DFT results

NbZrHf4C2N4 (Amm2) by PET-OMAD-S (machine-learned potential) => volume 11.6 Å³/atom
Ru6LaDyBC3 (P-6m2) by MACE-MPA-0 (machine-learned potential) => volume 13.1 Å³/atom
ordered Si0.5Ge0.5 (I-4m2) by PET-OMAD-S (machine-learned potential) => volume 21.3 Å³/atom
SnHfCdCuO6 (R3) by PBEsol => volume 12.0 Å³/atom
rock-salt HfN (Fm-3m) by PBEsol => volume 11.3 Å³/atom; vs measured: volume = 11.53 Å³/atom (diffraction)
ordered Hf0.5Zr0.5N (P-6m2) by PET-MAD-S 1.6 (machine-learned potential) => volume 11.8 Å³/atom
Sn3PtS3Se3Te2 (Pm) by PBEsol => volume 25.2 Å³/atom
ordered SnS0.5TeSe0.5 (P2/m) by PBE+D3(BJ) => volume 27.6 Å³/atom
ordered Sc0.5Al0.5N (Cm) by SevenNet-0 (machine-learned potential) => volume 10.2 Å³/atom
BiSbTe3 (Cm) by PBE+D3(BJ) => volume 32.6 Å³/atom
ordered Sc0.75Al0.25N (Pm-3m) by LDA => volume 10.3 Å³/atom
zinc-blende AlP by MS2 => volume 20.5 Å³/atom
Mg3As2 (Pn-3m) by PBEsol+D3(BJ) => volume 22.5 Å³/atom; vs measured: volume = 22.70 Å³/atom (diffraction)
ordered Sn0.5Ge0.5Sb2Te4 (C2/m) by rev-vdW-DF2 => volume 31.8 Å³/atom
FeSi-type CoSi by PBEsol => volume 10.6 Å³/atom
cubic TiSrO3 by PBE+U => volume 12.3 Å³/atom; vs measured: volume = 11.91 Å³/atom (diffraction)
ordered Hf0.5Ti0.5O2 (Pmmm) by LAK => volume 11.7 Å³/atom
NaSbSe2 (Fd-3m) by MACE-MPA-0 (machine-learned potential) => volume 26.4 Å³/atom
4H diamond (C) by r2SCAN => volume 5.7 Å³/atom; vs measured: C (Fd-3m): volume = 5.67 Å³/atom (293 K, diffraction)
ordered KBr0.25Cl0.75 (Im-3m) by PBEsol => volume 27.0 Å³/atom
low-temperature covellite (CuS) by PET-OMat-S (machine-learned potential) => volume 17.0 Å³/atom; vs measured: volume = 16.71 Å³/atom (8 K, diffraction)
ZrSiS (P4/nmm) by PET-MAD-S 1.6 (machine-learned potential) => volume 17.1 Å³/atom; vs measured: volume = 16.86 Å³/atom (diffraction)
AuNa2KO2 (Pnnm) by PBE => volume 18.9 Å³/atom; vs measured: volume = 18.71 Å³/atom (diffraction)
Sn8AuPd (C222) by PBE => volume 25.6 Å³/atom